| Crystal | Symmetry | System | Functional | Calculated energy gap [eV] | measured |
|---|---|---|---|---|---|
| NaVO2 | C2/m | -0.5% biaxial strain in the (001) plane | PBEsol | 0.0 | - |
| SnPSe3 | C2/m | on the lattice of SnPS3 | optB88-vdW | 0.0 | unstrained SnPSe3 (Pc): band gap 2.0 eV (77 K) |
| ZrVSiGe | Pmm2 | under an applied pressure of 10 GPa | PBEsol | 0.0 | - |
| Ga3P2As | P3m1 | - | r2SCAN+D3(BJ) | 1.6 | - |
| YSc2InN4 | I4/mmm | - | HSE03 | 1.4 | - |
| TiNbGeSi3 | C2 | [100] axis strained uniaxially by -1% | PBE | 0.0 | - |
| NaCl-type LiBr | - | - | LDA | 5.2 | band gap 7.6 eV (rock salt, mostly low-temperature values) |
| matlockite-type BaFCl | P4/nmm | - | LDA | 5.1 | - |